Formula	Space group	Case	experimental value	Method	Average volume per atom [Å³/atom]
Ca4Cd2SbAsBi2	Cm, monoclinic	-	-	r2SCAN	29
TiCu2	Cmcm	-	-	SOGGA11	14
CdZn3Se3Te	Pmm2, orthorhombic	-	-	HISS	25
ScAl3N4	P3m1	-0.5% biaxial strain in the (0001) plane	-	PBEsol	11
NdHI2	P63/mmc	-	-	rVV10	29
NbRuSi	P-6m2, hexagonal	(10-10) biaxial strain, ε = +2%	-	HSE06	15
HfNbTi2C4	P2/m, monoclinic	-	-	r2SCAN	11
La5YAu4Li2	I4mm	-	-	MACE-MPA-0 (machine-learned potential)	27
KAs4O6I	P6/mmm	-	volume 18.45 Å³/atom (diffraction)	r2SCAN	19
LiScO2	I4_1/amd, tetragonal	-	-	SCAN+rVV10	10
Ba5CaSr2Ta4O18	P-6, hexagonal	-	-	PBEsol	16
LaTeSe2O	P4/nmm, tetragonal	-	-	r2SCAN	24
LaYCN2O2	P3m1	at 10 GPa	-	LDA	14
Al3NPAs	P3m1	-0.5% biaxial strain in the (11-20) plane	-	HSE06	17
Co3InN	Pm-3m, cubic	-	-	HSE06	11
RhCu2Ga	P4/mmm, tetragonal	under uniaxial strain of +1% in the [110] direction	-	r2SCAN	13